Calculated properties

crystal & space group & case & theory & remark & highest phonon wavenumber at q = 0 (without LO–TO splitting) [cm⁻¹] & experimental value \\
\hline
CuInSnS4 & I-4, No. 82 & - & optB88-vdW & without LO-TO splitting & 310 & CuInSnS4 (alloy, Fd-3m): highest zone-centre phonon = 353 cm⁻¹ (Raman) \\
In4S2Te3Se & P1, No. 1 & +2% biaxial strain parallel to (010) & GGA-PBEsol & without LO-TO splitting & 323 & - \\
Zn3PdAg & C2/c & at 7.5 GPa & r2SCAN meta-GGA & without LO-TO splitting & 235 & - \\
LiYRhSb & F-43m, No. 216 & - & GGA-PBEsol & without LO-TO splitting & 343 & - \\